Simulation summary

WGe (space group P213) (on the lattice of RuGe) was studied in MACE-MPA-0 (machine-learned potential), where its max. Γ phonon freq. (computed cell) equals 279.7 cm-1. AlN (aluminum nitride) (under uniaxial strain of +2% in the [11-20] direction) was studied in MEAM (force field), where its elastic strain energy equals 1.690 meV/atom and its σ (uniaxial, tension positive) equals 2.070 GPa. Within DFT (LDA), HfPtS<sub>4</sub> (space group P2/m) (+1.5% isotropic strain within the (100) plane) is found to have a volume of 19.4 A^3/atom. Al8As7Sb (space group Pm) (-1.2% uniaxial strain along [010]) was studied in DFT-PBEsol, where its average electron effective mass equals 0.29 mₑ. A sheet of SnSSe (uniaxial strain ε<sub>xx</sub> = +2.4%, x ∥ shortest lattice vector) was studied in MACE-MPA-0+D3(BJ) (machine-learned potential), where its elastic strain energy equals 3.969 meV/atom and its 2D uniaxial stress σ (positive in tension) equals 1.279 N/m. Y<sub>2</sub>Ni<sub>3</sub>PCl (space group R3m) was studied in DFT-PBE, where its volume equals 17.6 A^3/atom. NiAl3 (space group R-3m) (+0.75% uniaxial strain along [0001]) was studied in DFT-PBE, where its computed band gap equals 0.00 eV. Experiment gives unstrained NiAl3 (Pnma) a band gap of 0 eV (metallic, no gap). Within DFT-PBE, CuVOTe (space group P4/nmm) (+1% biaxial strain in (001), no Poisson relaxation) is found to have a magnetic moment per atom of 0.53 μB/atom. HfCr<sub>2</sub>Ta<sub>3</sub>N<sub>6</sub> (space group Pmm2) (with the lattice vectors of HfTi<sub>2</sub>Ta<sub>3</sub>N<sub>6</sub>) was studied in DFT-r2SCAN, where its magnetic moment per atom equals 0.48 μB/atom. Within DFT (LDA), Li<sub>3</sub>Ag (space group Fm-3m) is found to have a DOS within ~0.2 eV of E<sub>F</sub> of 0.378 states/eV per atom, an avg. Fermi velocity v<sub>F</sub> of 7.224 10⁵ m/s, an isotropic shear modulus μ (Hill approximation) of 8.62 GPa, a polycrystalline Young's modulus (Hill) of 23.77 GPa, an elastic stiffness c11 of 34.12 GPa and an elastic stiffness c12 of 31.84 GPa. SbSeI (antimony selenoiodide) (space group Pnma) (+2.4% isotropic strain within the (100) plane) was studied in PBE+D3(BJ), where its elastic strain energy equals 4.728 meV/atom and its average of the two in-plane principal stresses (tension taken as positive) equals 0.986 GPa. Within DFT-PBE, full-Heusler NbFe2Al (space group Fm-3m) (+1.5% biaxial strain in the (001) plane, other dimensions held) is found to have a lowest Γ-point phonon frequency excluding acoustic modes (imaginary reported as negative) of 212.8 cm-1. Within MACE-MPA-0 (machine-learned potential), CaAl2HfO6 (space group P4/mmm) is found to have a volume of 10.0 A^3/atom. Within MACE-MPA-0 (machine-learned potential), Pt<sub>2</sub>Pd<sub>2</sub>GeSi<sub>3</sub> (space group Pm) is found to have a heat of formation of -0.57 eV atom⁻¹. Within PET-OMat-S (machine-learned potential), PtCu<sub>3</sub>Al (space group R3m) is found to have a bulk modulus K of 150 GPa. InGaO<sub>3</sub> (space group Cm) (+1.5% isotropic strain within the (100) plane) was studied in MACE-MPA-0 (machine-learned potential), where its elastic strain energy equals 2.899 meV/atom and its average of the two in-plane principal stresses (tension taken as positive) equals 2.455 GPa. Ti3Si5C8 (space group P-4) (on the lattice of Zr3Si5C8) was studied in DFT-r2SCAN, where its average nearest-neighbour interatomic distance equals 1.976 angstrom and its mean distance d<sub>avg</sub> of the 4 nearest atoms from the Ti site equals 2.089 angstrom. HfSnS<sub>4</sub> (space group P3m1) (+2% isotropic strain within the (0001) plane) was studied in PBE+D3(BJ), where its ε<sub>⊥</sub> (normal to the (0001) plane) equals -1.226 %. Within GW (G0W0@LDA), BaH2 (space group Fm-3m) is found to have a computed E<sub>g</sub>^dir of 3.794 eV. Within DFT (LDA), GaN (gallium nitride) is found to have a bulk modulus K of 203 GPa. Experimentally, it has a bulk modulus of 210 GPa (isotropic average of measured elastic constants). Sr<sub>2</sub>CuO<sub>3</sub> (distrontium cuprate) (space group Immm) (-1.6% isotropic strain within the (001) plane) was studied in PET-OMat-S (machine-learned potential), where its elastic strain energy equals 4.239 meV/atom and its average of the two in-plane principal stresses (tension taken as positive) equals -2.968 GPa. Within Tersoff (force field), SiGe11 (space group P3m1) (-0.75% uniaxial strain along [11-20]) is found to have an elastic strain energy of 0.566 meV/atom and a σ (uniaxial, tension positive) of -1.077 GPa. Within PET-MAD-S 1.6+D3(BJ) (machine-learned potential), Ru<sub>4</sub>Ge<sub>3</sub>Sn (space group R3) is found to have a heat of formation of -0.21 eV atom⁻¹. Within DFT-PBE, PdCoOTe (space group R3m) is found to have a magnetic moment per atom of 0.60 μB/atom.